Computed values

Formula & Space group & System & Functional & Remark & Result & lab value \\
\hline
Ac3 Au11 & Immm, #71 & - & r2SCAN+rVV10 & - & ρ 14.98 g/cc; formation energy ΔE$_{cp}$ relative to the most competing phases 9 meV atom⁻¹; cohesive energy 4.48 eV atom⁻¹; density of states at the Fermi energy 0.39 per eV per atom & - \\
Bi1 Ge1 Te3 & P$\bar{3}$1m, #162 & (0001) surface & r²SCAN & - & surface energy 0.04 J/m² & - \\
β-AlF$_{3}$ & - & - & r²SCAN & - & formation energy -3.86 eV atom⁻¹ & AlF3 (R-3c): formation enthalpy = -1504 kJ/mol (298 K) \\
monoclinic GaAlO$_{3}$ & - & - & r²SCAN & - & bulk modulus B$_{0}$ 193 GPa & - \\
Al1 C2 Ta4 & Cmcm, #63 & (130) surface & RPBE & - & DFT (RPBE) adsorption energy for H* -0.98 eV & - \\
tetradymite (Bi$_{14}$Te$_{13}$S$_{8}$) & - & - & r2SCAN+D4 & - & shear modulus 16 GPa; E-modulus 41 GPa & - \\
ordered In$_{0.5}$Al$_{0.5}$N & Pmc2$_{1}$, #26 & - & r²SCAN & - & optical dielectric constant calculated with r2SCAN 5.50 & - \\
Y2Cu3 & Cmcm & (010) surface & r²SCAN & - & molecular CH$_{4}$ adsorption energy (DFT, r2SCAN) -0.11 eV & - \\
GaAlAsP & R3m & Al vacancy & the study of a defect (r2SCAN, against HSE06's band edges) & - & defect formation energy at mid-gap under the most favorable growth conditions 2.79 eV & - \\
Pd2 Tl1 & Pnma, #62 & (210) surface & r²SCAN & on (210), O next to Pd and Tl, H to Pd & r2SCAN dissociative adsorption energy of H$_{2}$O (adjacent fragments) 0.04 eV & - \\
S3 V1 & P2$_{1}$/m, #11 & scheme: MBD-FI, parts: layers & HSE06+MBD-FI (on r2SCAN+rVV10's structures) & - & exfoliation energy E$_{exf}$ from HSE06 with the MBD-FI dispersion correction 17.86 meV Å⁻² & - \\
2H-WSe$_{2}$ & P6$_{3}$/mmc, #194 & start: r²SCAN & G0W0@r2SCAN & - & minimum direct gap from r²SCAN-based G₀W₀ 1.93 eV; energy difference between the lowest direct and fundamental quasiparticle gaps (G₀W₀, r²SCAN starting point) 0.43 eV & smallest direct gap = 1.69 eV (as the energy of the A exciton, extrapolated to 0 K, by reflectance contrast spectroscopy, on a flake 20 nm thick) \\
CaGe2O5 & Cmce & - & HSE06 & - & calculated min. direct gap 4.35 eV; calculated energy gap including spin-orbit interaction 4.35 eV & - \\
Hg1 Mg2 Te3 & Cc, #9 & - & r2SCAN+rVV10 & - & ρ 5.17 g/cc; formation energy ΔE$_{cp}$ relative to the most competing phases 12 meV atom⁻¹; cohesive energy 2.69 eV atom⁻¹ & - \\
CaTaO2N & Pnma & - & r²SCAN & - & bulk modulus B$_{0}$ 199 GPa & - \\
N2 Sc1 Zr1 & P4/mmm, #123 & - & r2SCAN, for its lowest face & - & specific surface energy 1.50 J/m²; WF 2.04 eV & - \\